First-principles data

KDP-type ADA
functional: r²SCAN
enthalpy of formation: -0.93 eV per atom
observed: formation enthalpy -1052 kJ/mol, or -0.9086 eV/atom (298 K)

zinc-blende GaN in F-43m
functional: PBE+D3
enthalpy of formation: -0.54 eV per atom
observed: GaN (P63mc): formation enthalpy -160 kJ/mol, or -0.81 eV/atom (298 K, thermochemical tables)

α-manganese(II) sulfate
functional: revTPSS
enthalpy of formation: -1.40 eV per atom
observed: formation enthalpy -1064 kJ/mol (298 K)

HfRh in Pm-3m
functional: MACE-MPA-0 (a learned potential that was trained on PBE), at its own relaxed structure and not DFT's
enthalpy of formation: -0.88 eV per atom
observed: formation enthalpy -191.6 kJ/mol (experimental value quoted from Topor and Kleppa)

celestine (SrSO4) in Pnma
functional: r²SCAN0
enthalpy of formation: -2.47 eV per atom
observed: formation enthalpy -1450 kJ/mol, or -2.51 eV per atom (at 298 K)

Tl2Hg3S4 in C2/c
functional: SCAN
enthalpy of formation: -0.28 eV per atom

KAg2SbS3 in P-1
functional: r²SCAN, corrected for spin-orbit coupling
enthalpy of formation: -0.55 eV per atom

cesium triborate in P2_12_12_1
functional: revTPSS
enthalpy of formation: -2.41 eV per atom

dithallium tritelluride in Cc
functional: r²SCAN
enthalpy of formation: -0.20 eV per atom
observed: Tl2Te3 (C2/c): formation enthalpy -0.187 eV per atom (at 298 K, by electromotive force measurements)

NiAs-type PtSn in P6_3/mmc
functional: B3LYP
enthalpy of formation: -0.61 eV per atom
observed: formation enthalpy -117 kJ/mol (give or take 0.022, at 298 K, by direct calorimetry)

BaMn2P2 in I4/mmm
functional: LDA
enthalpy of formation: -0.82 eV per atom

Ba2YGaTe5 in Cmc2_1
functional: BEEF-vdW
enthalpy of formation: -1.35 eV per atom